[DFT-PBE] ReCrO₆ (rhenium chromium oxide), freestanding sheet: electronic DOS in a window of about ±0.4 eV centered on the Fermi energy = 0.218 states/eV per atom, spin polarisation near the Fermi level = 12.38 %, largest atomic spin magnetic moment = 0.208 μ_B
[DFT-r2SCAN] HfC (hafnium carbide) (P6₃mc), (112̄0) surface, 9.4 Å slab (remark: doubtful: it includes the strain energy of another functional's geometry): surface energy γ = 2.08 J/m^2 [measured: HfC (phase not stated): mean surface energy 1.825 J/m² (1773 K, multiphase equilibrium)]
[DFT-PBEsol] Ca₃Zn₃B₂N₆ (I4mm): electronic DOS in a window of about ±0.4 eV centered on the Fermi energy = 0.092 states/eV per atom
[HSE06@PBE] α-Ga₂O₃, (0001) surface, 6.7 Å slab: calculated minimum direct band gap = 4.938 eV [measured: bulk Ga2O3 (corundum, R-3c): smallest direct gap 5.32 eV]
[SevenNet-l3i5 (machine-learned potential)] BaCd₂SbBi (P3m1): single-crystal elastic constant C44 = 6.29 GPa
[HSE06@PBE] ZnSiCS, (11-20) film, about 8 Å thick (on the ordered crystal's own axes), with O for the outermost S: calculated band-gap energy = 1.40 eV
[DFT-r2SCAN] CsVBr₃ (cesium vanadium bromide) (P6₃/mmc), neutral Cs-site vacancy (v(Cs)), 30 atoms per supercell (remark: not the ground state): net spin magnetic moment per cell = 17 μ_B, largest atomic spin magnetic moment = 2.442 μ_B
[LAK] ordered Ta₀.₅Nb₀.₅P (C2) (remark: doubtful: it includes the strain energy of another functional's geometry): formation energy per atom = -1.00 eV per atom
[PBE0@PBE] GeSiN₂O, film with its surfaces parallel to the (100) planes, thickness ≈ 10 Å, indices referred to the ordered cell, As substituted for the outermost N: electron affinity = 3.15 eV
[DFT-PBEsol] corundum V2O3 (R-3c): average volume per atom = 9.4 Å³ per atom [measured: volume 9.86 Å³/atom (diffraction)]
[DFT-r2SCAN] TiRuTe (titanium ruthenium telluride) (F4̄3m), As replacing Te (AsTe), sublattice concentration 1/8 (remark: doubtful): net spin magnetic moment per cell = 0.425 μ_B, largest atomic spin magnetic moment = 0.067 μ_B
[SevenNet-l3i5 (machine-learned potential)] L11 NiCu (R3̄m): formation energy per atom = 0.01 eV per atom